- cesium sodium bismuth selenide CsNa₂BiSe₄ [I4̄2m]: PBEsol arithmetic mean of the Voigt and Reuss shear moduli 6.32 GPa, VRH-averaged elastic modulus E 16.91 GPa, elastic constant C11 36.20 GPa, elastic constant C12 18.75 GPa, elastic constant C13 10.23 GPa
- C₂H₆Cd [P2₁/c]: MS1 effective mass of electrons 0.78 m0
- rocksalt BaS [Fm3̄m], under biaxial strain of +2.4% in the (111) plane: PBEsol V/N 32.6 A^3/atom; vs expt.: unstrained BaS (Fm-3m): volume 32.58 Å³/atom (diffraction)
- ordered Ge₀.₂₅Si₀.₇₅O₂ [P2/m]: PBEsol effective mass of electrons 0.46 m0
- MgZnGa2Al2O8 [Imm2], -0.5% biaxial strain in the (001) plane: evGW0@r2SCAN calculated bandgap energy 6.40 eV
- Mn-Fe-Co-Ga compound MnFeCo₄Ga₂ [R3̄m], 100% unlike-species pairs, R3̄m ordering: BEEF-vdW near-Fermi-level density of states (DOS, window half-width ≈ 0.4 eV) 0.552 states/eV per atom, spin polarisation in the vicinity of the Fermi level 21.78 %, max. atomic spin moment ms 2.873 μ_B
- wolframite InTaO4 [P2/c], -1% biaxial strain in the (010) plane: r²SCAN V/N 12.0 A^3/atom; vs expt.: unstrained InTaO4 (P2/c): volume 11.98 Å³/atom (diffraction)
- S [P21/c]: r2SCAN+D3(BJ) (remark: doubtful) orientationally averaged effective hole mass (harmonic average) 1.612 m0
- palladium germanide Pd₇Ge [Fm3̄m]: GFN1-xTB (tight binding) V/N 15.3 A^3/atom
- copper germanide Cu₆Ge [R3̄m], under 6 GPa: mBEEF calculated bandgap energy 0.00 eV
- Rb3NiH6 [Fm-3m]: HSE06 near-Fermi-level density of states (DOS, window half-width ≈ 0.2 eV) 0.252 states/eV per atom, arithmetic mean of the Voigt and Reuss shear moduli 4.43 GPa, VRH-averaged elastic modulus E 12.28 GPa, elastic constant C11 20.07 GPa, elastic constant C12 16.92 GPa, elastic constant C44 8.56 GPa
- GeSb₂SeTe₃ [Pm], under biaxial strain of -1% in the (001) plane: rev-vdW-DF2 (remark: doubtful: the gap is so narrow that the bands may be crossed or inverted) calculated min. direct gap 0.279 eV